{"formula": "Nb4CdCaO12", "sg": "C2/m, monoclinic", "case": "-1.5% uniaxial strain along [010]", "xc": "PET-OMAD-S (machine-learned potential)", "strain energy [meV per atom]": 1.561, "uniaxial stress σ (positive in tension) [GPa]": -2.539}
{"formula": "FeRuP4", "sg": "P2/m, monoclinic", "case": "-1% biaxial strain in the (001) plane", "xc": "hybrid DFT (HSE06)", "maximum first-shell Fe–neighbour separation r_max [Å]": 2.248, "out-of-plane strain normal to (001) [%]": 0.298}
{"formula": "CuNiIr4", "sg": "P3m1, trigonal", "xc": "DFT (r2SCAN)", "formation energy [eV atom⁻¹]": 0.10}
{"formula": "ZnTlSbBr6", "sg": "P312, trigonal", "xc": "hybrid DFT (HSE06)", "calculated minimum direct band gap [eV]": 3.421, "mh* (harmonic average over directions) [mₑ]": 2.147}
{"formula": "Ag3PrSb2", "sg": "P-3m1, trigonal", "xc": "DFT (PBEsol)", "DOS near EF (about ±0.2 eV) [states/eV per atom]": 1.262, "spin polarization ratio near the Fermi energy [%]": 91.54, "largest on-site spin moment [μ_B]": 2.014}
{"formula": "Zn5SeTe4", "sg": "I-4, tetragonal", "xc": "DD-PBE0", "calculated VBM–CBM gap [eV]": 1.80}
{"formula": "Ni6PdCo2Fe3", "sg": "Pmm2, orthorhombic", "xc": "DFT (PBEsol)", "volume [Å³/atom]": 11.0}
{"formula": "TbTlS2", "sg": "R-3m", "xc": "DFT (PBEsol)", "volume [Å³/atom]": 25.1}
{"formula": "HfTa2VS8", "sg": "P2/m", "xc": "rVV10", "volume [Å³/atom]": 20.3}
{"formula": "Cd4Te3Se", "sg": "P-43m, cubic", "case": "-1.6% biaxial strain in the (001) plane", "xc": "B3LYP", "calculated VBM–CBM gap [eV]": 1.65}
{"formula": "Mo2Ta", "sg": "Fd-3m, cubic", "xc": "DFT (LDA)", "formation energy [eV atom⁻¹]": 0.06}
{"formula": "GaMn2Ta", "sg": "P4/mmm, tetragonal", "case": "+3.6% biaxial strain in the (001) plane, other dimensions held", "xc": "DFT (LDA)", "orbital magnetic moment of the most magnetic element [μ_B]": 0.061, "strain energy [meV per atom]": 47.65, "mean biaxial stress (tension positive) [GPa]": 15.87}
{"formula": "CBrN", "sg": "R3m, rhombohedral", "xc": "r2SCAN+D4", "volume [Å³/atom]": 21.7}
{"formula": "AgLi5Se4", "sg": "C2/m, monoclinic", "xc": "DFT (r2SCAN)", "volume [Å³/atom]": 22.2}
{"formula": "CsZnP", "sg": "P-6m2", "xc": "DFT (LDA)", "mh* (harmonic average over directions) [mₑ]": 0.244, "G_Hill [GPa]": 27.22, "Young's modulus (Voigt–Reuss–Hill average) [GPa]": 67.59, "elastic constant C11 [GPa]": 108.6, "elastic constant C12 [GPa]": 35.11}
{"formula": "Zn4Cd2STe2Se3", "sg": "Cm, monoclinic", "case": "-3% biaxial strain in the (001) plane, other dimensions held", "xc": "hybrid DFT (HSE06)", "calculated VBM–CBM gap [eV]": 1.93}
{"formula": "ZrHfSeO5", "sg": "Pm, monoclinic", "xc": "HSE06+D3", "calculated VBM–CBM gap [eV]": 2.00}
{"formula": "AuCuRu4Sc6", "sg": "I4/mmm, tetragonal", "xc": "r2SCAN-L", "calculated VBM–CBM gap [eV]": 0.00}
{"formula": "Ga3InTe2Se2", "sg": "Cm, monoclinic", "case": "-3% uniaxial strain along [010]", "xc": "PET-OMat-S+D3(BJ) (machine-learned potential)", "volume [Å³/atom]": 28.0}
{"formula": "monoclinic Cu2SiS3", "case": "+5.4% shear strain between [100] and [010]", "xc": "DFT (PBEsol)", "mh* (harmonic average over directions) [mₑ]": 0.567, "strain energy [meV per atom]": 6.594, "shearing stress (τ) [GPa]": 2.281}
{"formula": "Ga5Co4Rh", "sg": "P4/mmm, tetragonal", "case": "+1% uniaxial strain along [001], other dimensions held", "xc": "DFT (r2SCAN)", "DOS near EF (about ±0.2 eV) [states/eV per atom]": 0.416, "spin polarization ratio near the Fermi energy [%]": 30.15, "largest on-site spin moment [μ_B]": 0.655}
{"formula": "chalcopyrite ZnGeP2", "sg": "I-42d", "case": "+2% uniaxial strain along [110]", "measured": "unstrained ZnGeP2 (I-42d): volume 20.05 Å³/atom (diffraction)", "xc": "hybrid DFT (HSE06)", "volume [Å³/atom]": 20.3}
{"formula": "AlFe7", "sg": "I4/mmm, tetragonal", "case": "+2.4% biaxial strain in the (001) plane", "xc": "MACE-MPA-0 (machine-learned potential)", "volume [Å³/atom]": 12.2}
{"formula": "TaSnSTe3", "sg": "P3m1, trigonal", "xc": "DFT (LDA)", "DOS near EF (about ±0.2 eV) [states/eV per atom]": 0.856}
{"formula": "Mn3Fe2Co2", "sg": "Cm", "xc": "PET-OMat-S (machine-learned potential)", "lowest optical-branch frequency at the BZ center (negative for an imaginary mode) [1/cm]": 102.6}
{"formula": "L12 Pt3Fe", "case": "at 10 GPa", "measured": "Pt3Fe (Cu3Au type, Pm-3m) at ambient pressure: ordered moment 3.3 μB (for Fe, atomically ordered, neutron diffraction)", "xc": "MVS", "remark": "not the ground state", "DOS near EF (about ±0.2 eV) [states/eV per atom]": 0.611, "Fermi velocity averaged over the Fermi surface [10⁵ m/s]": 4.487, "spin polarization ratio near the Fermi energy [%]": -55.48, "largest on-site spin moment [μ_B]": 3.468}
{"formula": "CrCoF6", "sg": "R-3, rhombohedral", "xc": "DFT (r2SCAN)", "volume [Å³/atom]": 11.5}
{"formula": "Cd3Mg2S3Te2", "sg": "R3m, rhombohedral", "xc": "DFT (PBEsol)", "G_Hill [GPa]": 15.20, "Young's modulus (Voigt–Reuss–Hill average) [GPa]": 41.28, "elastic constant C11 [GPa]": 74.17, "elastic constant C12 [GPa]": 37.05, "elastic constant C13 [GPa]": 33.39}
{"formula": "CdAuLaAs2", "sg": "P3m1, trigonal", "xc": "DFT (LDA)", "volume [Å³/atom]": 22.7}
{"formula": "C5H3ClN2O2", "sg": "P1, triclinic", "case": "at 4 GPa", "xc": "rVV10", "lowest optical-branch frequency at the BZ center (negative for an imaginary mode) [1/cm]": 82.04}
{"formula": "NiCoCeSb2", "sg": "P4/nmm, tetragonal", "xc": "DFT (PBEsol)", "formation energy [eV atom⁻¹]": -0.61}
{"formula": "Ru3WTi2Si3", "sg": "Amm2, orthorhombic", "xc": "DFT (PBEsol)", "DOS near EF (about ±0.2 eV) [states/eV per atom]": 0.700}